Calculated properties

## rock-salt lutetium mononitride
r2SCAN+D3 results
calculated E<sub>g</sub>^dir: 0.85 eV
expt.: smallest direct gap = 1.6 eV (optical interband edge)

## cubic strontium difluoride
r2SCAN results
remark: of the electrons alone, at long wavelengths
refractive index n: 1.47
optical anisotropy Δn: 0.000
expt.: refractive index = 1.43 (single crystal, at 1064 nm)

## ZnSO4·7H2O [P212121]
vdW-DF2 results
effective isotropic shear modulus μ: 10.4 GPa
orientation-averaged Young's modulus: 27.5 GPa
Poisson's ratio (polycrystalline average): 0.325
elastic stiffness constant C<sub>11</sub>: 36.4 GPa
elastic stiffness constant C<sub>12</sub>: 21.5 GPa
elastic stiffness constant C<sub>13</sub>: 21.2 GPa

## neodymium tetraboride [#127]
PBE0 results
mean atomic volume: 10.7 Å3/atom
expt.: volume = 10.56 Å³/atom (diffraction)

## rock-salt barium monoselenide [#225]
revTPSS results
bulk modulus: 38 GPa
expt.: bulk modulus = 41.5 GPa

## indium(III) fluoride [#167], geometry optimized with r2SCAN
QSGW with the vertex results
calculated energy gap: 9.83 eV
expt.: band gap = 8.2 eV

## ScCu<sub>2</sub> [#139]
MACE-MPA-0 (a learned potential that was trained on PBE), at its own relaxed structure and not DFT's results
E<sub>f</sub>: -0.25 eV per atom

## ZrSiO4 [I41/amd]
PBE results
mean atomic volume: 11.2 Å3/atom
expt.: volume = 10.90 Å³/atom (diffraction)

## hcp magnesium metal [#194]
PET-MAD, harmonic, on a structure that the potential relaxed and DFT didn't results
remark: without LO-TO splitting
top zone-centre optical mode: 257 cm⁻¹
expt.: highest zone-centre phonon = 7.23 THz (hcp, 290 K, Γ3+ mode, from force-constant fit to measured phonon data)

## cubic indium(III) arsenide [#216]
r2SCAN results
mean atomic volume: 28.5 Å3/atom
expt.: volume = 27.79 Å³/atom (diffraction)

## Zr<sub>5</sub>Ge<sub>3</sub> [#193]
r2SCAN+D3 results
lattice constant a: 8.043 Å
c lattice constant: 5.584 Å
expt.: a = 8.049, c = 5.613 Å (hexagonal Mn5Si3-type, powder, XRD Rietveld refinement)

## EuZn<sub>2</sub>P<sub>2</sub> [#164]
optB88-vdW results
E<sub>f</sub>: -0.78 eV per atom

## CdI2-type zirconium(IV) selenide
RPBE results
remark: it relaxed far from the starting structure
lattice constant a: 3.838 Å
c lattice constant: 8.202 Å
expt.: a = 3.79, c = 6.18 Å (CdI2 type)

## orthorhombic chromium monoboride
r2SCAN+D4 results
lattice constant a: 2.895 Å
b lattice parameter: 7.786 Å
c lattice constant: 2.903 Å
expt.: a = 2.972, b = 7.865, c = 2.93 Å (powder, X-ray diffraction, on the paper's own axes)

## half-Heusler TiCoSn
PBE results
spin moment at the Co site: 0.34 Bohr magnetons

## α-K<sub>2</sub>Hg<sub>3</sub>Sn<sub>2</sub>S<sub>8</sub>
LDA results
mean atomic volume: 25.6 Å3/atom
expt.: volume = 27.20 Å³/atom (293 K, diffraction)